| Crystal | Space group | Case | measured | Method | Remark | Result |
|---|---|---|---|---|---|---|
| TiS | - | (10-10) film, about 8 Å thick, with O for the outermost S | - | r2SCAN meta-GGA | - | average DOS within approximately ±0.2 eV of the Fermi level 0.978 states/eV per atom |
| ZnSiN2 (zinc silicon nitride) | P3m1 | - | - | PET-MAD-S 1.6 (machine-learned potential) | - | incompressibility 185 GPa |
| HfZr3O8 | I-42m | - | - | DFT (PBEsol) | - | ρ_calc 7.272 g/cm^3; average nearest-neighbour interatomic distance 2.072 Å; unit-cell edge length a 5.062 Å; c-axis length 10.34 Å; average distance from Hf to its 4 nearest neighbors 2.070 Å; average distance from Zr to its 4 nearest neighbors 2.072 Å |
| MgCdO2 | P4/mmm | - | - | DFT (PBE) | - | cell volume per atom 11.9 A^3/atom |
| orthorhombic tungsten diphosphide | - | - | volume = 14.64 Å³/atom (diffraction) | MACE-MPA-0 (machine-learned potential) | - | cell volume per atom 14.6 A^3/atom |
| Zn5S3Se2(100) surface | C2 | t_film = 17.3 Å | - | r2SCAN+D3(BJ) | doubtful: it includes the strain energy of another functional's geometry | specific surface energy 1.09 J m⁻² |
| GaAlP2 | P-4m2 | neutral Al monovacancy, 32-site supercell | - | DFT (PBEsol) | - | mean radial shift ⟨Δr⟩ of the defect's first neighbours (negative if inward) -0.132 Å; maximum host-atom displacement 0.133 Å |
| CdHgTe2 | R3m | neutral Hg monovacancy, 28-site supercell | - | DFT (PBE) | - | max. atomic spin moment ms 0.001 μ_B |
| LiAgNb2O6 | R3 | - | - | HSE06 hybrid DFT | - | theoretical band gap Eg 3.91 eV |
| WMoS4 | - | In-on-Mo substitution in a sheet, doped with 16.7% indium, biaxially strained in-plane by +1% | - | DFT (PBEsol) | - | CBM depth below vacuum 5.38 eV |
| Cd4HgS5 | Cm | neutral S monovacancy (site 2 of 5), 30-atom cell, chemical potentials of the pure elements | - | PET-OMAD-S (machine-learned potential) | - | formation energy 1.55 eV |
| Ca2N (dicalcium nitride) | R-3m | (11-20) slab, t_film = 5.4 Å | - | DFT (PBE) | - | average DOS within approximately ±0.2 eV of the Fermi level 0.631 states/eV per atom |
| Pd4Ni2Sn3 | Amm2 | - | - | r2SCAN meta-GGA | - | ρ_calc 10.26 g/cm^3; average nearest-neighbour interatomic distance 2.610 Å; unit-cell edge length a 3.267 Å; cell length b 12.34 Å; c-axis length 7.217 Å; average distance from Sn to its 9 nearest neighbors 2.691 Å |
| B2AsSb(11-20) surface | R3m | t_film = 3.5 Å | - | DFT-LDA | - | ionization potential (IP) 5.34 eV |
| Sb2S3 | C2/m | sheet, 2 layers | - | DFT-LDA | - | ionization potential (IP) 6.04 eV |
| SnBiSbTe4 | R3m | sheet, 2 layers | - | DFT-LDA | - | cleavage energy Ecl 0.30 J m⁻² |
| InGa2Bi3 | P3m1 | - | - | DFT (PBEsol) | - | elastic stiffness constant C33 72.47 GPa; elastic stiffness constant C44 15.91 GPa |
| ZrTiSi2 | P21/m | (100) surface, 10.3 Å film | - | DFT (PBEsol) | - | average DOS within approximately ±0.2 eV of the Fermi level 0.576 states/eV per atom |
| MgZnSe2 | R3m | Ag-on-Zn substitution, 1/7 substitution | - | r2SCAN meta-GGA | doubtful: the moment doesn't fit the electron count, so bands are partly filled on this k-mesh | total spin moment ms of the cell 0.795 μ_B; max. atomic spin moment ms 0.113 μ_B |
| TiNiGe2(100) surface | Pmn21 | t_film = 3.9 Å | - | DFT (PBEsol) | - | average DOS within approximately ±0.2 eV of the Fermi level 0.618 states/eV per atom |
| MnP-type rhodium germanide(100) surface | - | t_film = 11.3 Å | - | DFT (PBEsol) | - | specific surface energy 2.25 J m⁻² |
| Pb3S2Se | I4/mmm | Cl-on-S substitution, 1/10 substitution | - | r2SCAN+rVV10+SOC | doubtful: it includes the strain energy of another functional's geometry | ΔE_sub -0.47 eV |
| Ba2BiSbO4Cl2 | Amm2 | neutral Bi on the Ba site (site 2 of 2), 30-site supercell | - | r2SCAN meta-GGA | - | mean radial shift ⟨Δr⟩ of the defect's first neighbours (negative if inward) -0.018 Å; maximum host-atom displacement 0.111 Å |
| LaO | Fm-3m | (110) surface, 10.8 Å film | - | RPBE | - | average DOS within approximately ±0.2 eV of the Fermi level 0.583 states/eV per atom |